When rock-salt RbF (Fm-3m) is calculated with HSE06+D4, the calculated band gap is 7.44 eV. Experiment gives RbF (Fm-3m) a band gap of 10.3 eV.
When Ti4Al2CN (P-3m1) (-1.5% (0001) biaxial strain) is calculated with PBEsol, the density of states within about 0.2 eV of the Fermi level is 0.426 states/eV per atom, the energy relative to the unstrained cell is 6.074 meV/atom and the mean in-plane stress, positive in tension is -5.119 GPa.
When YbAu2In (Fm-3m) (+0.75% biaxial strain in the (111) plane) is calculated with LDA (VWN), the density of states within about 0.2 eV of the Fermi level is 1.167 states/eV per atom and the mean Fermi velocity is 3.369 10⁵ m/s.
We ran r²SCAN on Heusler TiCo2Sn (Fm-3m) and found that its net magnetic moment is 0.50 μB/atom. When it is measured, the saturation moment per atom is 0.5275 μB.
We ran PBEsol on fluorite-type RuO2 (at 6 GPa) and found that its lattice constant a is 4.741 Å, its density is 8.295 g/cm³, its mean distance to the nearest neighbour is 2.053 Å and its mean distance from the Ru site to its 8 nearest neighbours is 2.053 Å. When RuO2 (tetragonal, P42/mnm) at ambient pressure is measured, the density is 6970 kg/m³ (298 K).
When RbCaBr2I (Pmma) is calculated with HSE06@PBE, the calculated band gap is 4.41 eV.
When LiBeP (P4/nmm) (at the lattice parameters of LiBeAs) is calculated with PBE, the calculated band gap is 1.18 eV.
We ran PET-MAD-S 1.6 (machine-learned potential) on FeB-type YPt (Pnma) (-2.4% [001] uniaxial strain) and found that its volume is 21.9 Å³/atom.